Computed values

Compound; Space group; observed; Functional; Electrical resistivity at 300 K [μΩ-cm]
KCu2Te2; I4/mmm, No. 139; -; r²SCAN; 36.7
LaAu2; P6/mmm, No. 191; -; r²SCAN; 32.2
PdCd; P4/mmm, No. 123; -; r²SCAN; 3.3
BaPdBi; P63/mmc; -; GGA-PBEsol; 73.0
ThAl2; P6/mmm, No. 191; -; r²SCAN; 18.8
cubic ZrN; -; resistivity 21 μΩ cm (fcc); GGA-PBEsol; 11.1
CaRu2Al2B; P4/mmm, No. 123; -; r²SCAN; 19.6
HfZrN2; P63/mmc, No. 194; -; GGA-PBEsol; 23.1
Heusler MgNi2In; Fm-3m; -; r²SCAN; 6.4
CaThGa4; P6/mmm; -; r²SCAN; 52.5
YbBiSb; Cmcm, No. 63; -; GGA-PBEsol; 22.1
MgPd2Sn; Fm-3m, No. 225; -; r²SCAN; 10.1
Th3IrZn3Ga2; P-62m, No. 189; -; GGA-PBEsol; 82.3
gamma TiAl; -; TiAl (phase not stated): resistivity 48.5 μΩ cm (fused sample); GGA-PBEsol; 19.3
D022 TaPt3; I4/mmm; -; r²SCAN; 12.2
TiP-type ZrAs; P63/mmc; resistivity 393 μΩ cm (powder, 300 K, four-lead); GGA-PBEsol; 30.9
Mg3Au2Bi; P4/mmm, No. 123; -; GGA-PBEsol; 11.3
VMo2P3; P-62m, No. 189; -; r²SCAN; 21.3
SrYS2; P4/nmm; -; GGA-PBEsol; 61.3
LiLuPd2; P4/mmm, No. 123; -; GGA-PBEsol; 10.6
KCo2As2; I4/mmm, No. 139; -; r²SCAN; 23.1
TiCoAl5; P4/mmm, No. 123; -; r²SCAN; 11.1
NiCuZn; Imm2, No. 44; -; GGA-PBEsol; 3.9
LiMgPdAl; F-43m, No. 216; -; r²SCAN; 5.5